1. chalcopyrite magnesium silicon arsenide [I4̄2d, #122]: DFT (PBEsol) crystal density 3.590 g cm⁻³, mean nearest-neighbor separation 2.425 Å, unit cell dimension a 5.936 Å, c 10.62 Å, mean bond length between the As site and its 2 nearest neighbours 2.361 Å [measured: a = 5.908, c = 10.6 Å]
2. cubic Rb₂HfI₆: r2SCAN meta-GGA crystal density 4.661 g cm⁻³, mean nearest-neighbor separation 3.127 Å, unit cell dimension a 11.65 Å, mean bond length between the Hf site and its 6 nearest neighbours 2.843 Å
3. Cs₂TlLaCl₆ [Fm3̄m, #225]: DFT (PBE) crystal density 3.354 g cm⁻³, mean nearest-neighbor separation 3.086 Å, unit cell dimension a 11.76 Å, mean bond length between the Tl site and its 6 nearest neighbours 3.106 Å
4. TiNbRu₂ [Fm3̄m, #225]: DFT (PBE) crystal density 9.311 g cm⁻³, mean nearest-neighbor separation 2.708 Å, unit cell dimension a 6.254 Å, mean bond length between the Nb site and its 8 nearest neighbours 2.708 Å
5. NbTa2ReS8 [P3m1]: PBE+D3(BJ) crystal density 6.755 g cm⁻³, mean nearest-neighbor separation 2.444 Å, unit cell dimension a 3.284 Å, c 23.62 Å, mean bond length between the Ta site and its 6 nearest neighbours 2.462 Å
6. zinc-blende GaN [F-43m], +1% biaxial strain in the (110) plane: r2SCAN meta-GGA crystal density 6.023 g cm⁻³, mean nearest-neighbor separation 1.953 Å, smallest first-neighbour distance of nitrogen 1.953 Å, d_max from N to its first coordination shell 1.962 Å, out-of-plane strain ε_⊥ for the (110) orientation -0.526 % [measured: unstrained GaN (zincblende, F-43m): density = 6.095 g/cm³]
7. TlH₂F [P4/mmm, #123]: DFT (PBE) crystal density 5.501 g cm⁻³, mean nearest-neighbor separation 2.017 Å, unit cell dimension a 3.839 Å, c 4.617 Å, mean bond length between the Tl site and its 4 nearest neighbours 1.919 Å
8. Ta₅C₃ [P6₃/mcm, #193]: DFT (PBEsol) crystal density 15.90 g cm⁻³, mean nearest-neighbor separation 2.308 Å, unit cell dimension a 6.688 Å, c 5.072 Å, mean bond length between the C site and its 11 nearest neighbours 2.545 Å